Calculated properties

Calculations on CdCsSe₃Sm [Cmcm] with B3LYP yield a unit cell dimension a of 4.423 angstrom, a unit cell dimension b of 16.631 angstrom and a unit-cell parameter c of 11.547 angstrom. When it is measured, a = 4.3, b = 15.779, c = 11.201 Å (153 K, diffraction, on the paper's own axes).
With HSE06+D3, we obtain for L12 Cu₃Pt a unit cell dimension a of 3.640 angstrom. In the lab, Cu3Pt (Pm-3m) shows a = 3.68 Å (cP4).
With MS2, we obtain for 211 MAX phase AlCTa₂ a unit cell dimension a of 3.067 angstrom and a unit-cell parameter c of 13.853 angstrom. Experimentally, it has a = 3.07, c = 13.8 Å (MAX phase).
Calculations on BaF₄Mg [Cmc2₁] with revTPSS yield a unit cell dimension a of 4.123 angstrom, a unit cell dimension b of 14.668 angstrom and a unit-cell parameter c of 5.862 angstrom. In the lab, BaF4Mg (Cmc21) shows a = 4.126, b = 14.518, c = 5.821 Å (orthorhombic BaZnF4 type, single crystal, Cmc21 setting, single-crystal diffraction data from literature, on the paper's own axes).
Calculations on NTi with vdW-DF2 yield a unit cell dimension a of 4.325 angstrom. When it is measured, a = 4.25 Å (rock-salt, annealed at 1700 C).
With vdW-DF3-opt2, we obtain for olivine-type Cd2GeO4 [Pnma] a unit cell dimension a of 11.208 angstrom, a unit cell dimension b of 6.609 angstrom and a unit-cell parameter c of 5.243 angstrom. As measured, Cd2GeO4 (Pnma) has a = 11.12, b = 6.57, c = 5.19 Å (diffraction, on the paper's own axes).
Calculations on C14 Al₂Hf with r2SCAN+D3 yield a unit cell dimension a of 5.208 angstrom and a unit-cell parameter c of 8.603 angstrom. Experimentally, it has a = 5.23, c = 8.651 Å (Zn2Mg type).
Calculations on AsI3 [R-3] with optB86b-vdW (remark: it relaxed far from the starting structure) yield a unit cell dimension a of 7.114 angstrom and a unit-cell parameter c of 20.132 angstrom. Experiment gives AsI3 (R-3) a = 7.193, c = 21.372 Å.
With r2SCANh, we obtain for 3R-CuLaO₂ a unit cell dimension a of 3.844 angstrom and a unit-cell parameter c of 16.918 angstrom. In the lab, it shows a = 3.833, c = 17.092 Å (delafossite).
With PBEsol, we obtain for tetragonal ErO₄P a unit cell dimension a of 6.830 angstrom and a unit-cell parameter c of 5.954 angstrom. In the lab, it shows a = 6.851, c = 5.997 Å (diffraction).
With revPBE, we obtain for Ni2TaAl [Fm-3m] a unit cell dimension a of 6.017 angstrom. As measured, it has a = 5.96 Å.
Calculations on half-Heusler MnNiSb with PBE yield a unit cell dimension a of 5.912 angstrom. In experiments on it, a = 5.913 Å (diffraction).
Calculations on L12 Rh₃Zr with BEEF-vdW yield a unit cell dimension a of 3.975 angstrom. Experiment gives Rh3Zr (Pm-3m) a = 3.921 Å (Cu3Au type).
Calculations on Ag2In2GeSe6 [Cc] with PBE yield a unit cell dimension a of 13.034 angstrom, a unit cell dimension b of 7.687 angstrom, a unit-cell parameter c of 12.952 angstrom and an angle between the a and c axes of 109.40 °. In the lab, it shows a = 12.692, b = 7.492, c = 12.644 Å (on the paper's own axes).
Calculations on Na2IrO3 [C2/m] with vdW-DF2 yield a unit cell dimension a of 5.621 angstrom, a unit cell dimension b of 9.700 angstrom, a unit-cell parameter c of 5.671 angstrom and an angle between the a and c axes of 109.68 °. Experiment gives it a = 5.43, b = 9.4, c = 5.61 Å (single crystal, single-crystal XRD, on the paper's own axes).
With HSE06+D3, we obtain for layered perovskite La₂O₇Ti₂ [P2₁] a unit cell dimension a of 7.711 angstrom, a unit cell dimension b of 5.489 angstrom, a unit-cell parameter c of 12.901 angstrom and an angle between the a and c axes of 98.62 °. Experimentally, it has a = 7.809, b = 5.546, c = 13.014 Å (powder diffraction, on the paper's own axes).
Calculations on CoSn-type PbRh with r2SCAN-L yield a unit cell dimension a of 5.748 angstrom and a unit-cell parameter c of 4.503 angstrom. Experimentally, PbRh (P6/mmm) has a = 5.678, c = 4.428 Å (CoSn type, X-ray diffraction).
Calculations on tetragonal C₂La [I4/mmm] with LDA yield a unit cell dimension a of 3.859 angstrom and a unit-cell parameter c of 6.495 angstrom. Measurements on C2La (I4/mmm) find a = 3.934, c = 6.572 Å (diffraction).
Calculations on scheelite-type BaWO4 [I41/a] with r2SCAN+D3 yield a unit cell dimension a of 5.623 angstrom and a unit-cell parameter c of 12.616 angstrom. Measurements on it find a = 5.64, c = 12.689 Å (tetragonal).
With RPBE, we obtain for P₂S₈Zn₃ [P4̄n2] a unit cell dimension a of 8.104 angstrom and a unit-cell parameter c of 9.297 angstrom. In experiments on it, a = 7.823, c = 9.053 Å (diffraction).
With HSE06+D3, we obtain for Heusler Co2TiAl [Fm-3m] a unit cell dimension a of 5.775 angstrom. In experiments on it, a = 5.85 Å (L2_1).
Calculations on ZrIrSn [P-62c] with optB86b-vdW yield a unit cell dimension a of 7.353 angstrom and a unit-cell parameter c of 7.342 angstrom. In experiments on it, a = 7.321, c = 7.322 Å (single crystal, single-crystal X-ray diffraction).
With r2SCAN0, we obtain for hexagonal Si₃Ti₅ a unit cell dimension a of 7.397 angstrom and a unit-cell parameter c of 5.101 angstrom. As measured, it has a = 7.448 Å (Mn5Si3 type).
With r2SCAN+D3, we obtain for C15 Co₂Hf a unit cell dimension a of 6.859 angstrom. As measured, Co2Hf (Fd-3m) has a = 6.918 Å (C15 Cu2Mg type).